First-principles data

TaMoB4 in P-6m2; GGA-PBEsol; mean atomic volume 9.3 Å3/atom
PbSi4C5 in R3m; GFN1-xTB (tight binding); mean atomic volume 12.3 Å3/atom
In2Ga3As5 in Imm2, -0.8% biaxial strain in the (001) plane; r²SCAN; mean atomic volume 24.7 Å3/atom
Si3C2Ge in P3m1, at 20 GPa; GFN1-xTB (tight binding); mean atomic volume 13.0 Å3/atom
MnRuCo2Ge2 in P-3m1; GGA-PBE; mean atomic volume 12.7 Å3/atom
ThCr2Si2-type LaCo2P2; MACE-MPA-0 (machine-learned potential); mean atomic volume 16.0 Å3/atom
tin dioxide (SnO2) in Fd-3m; GGA-PBEsol; mean atomic volume 28.8 Å3/atom [lab value: SnO2 (P42/mnm): volume 11.97 Å³/atom (diffraction)]
Fe4Co in I4/mmm; GGA-PBE; mean atomic volume 11.6 Å3/atom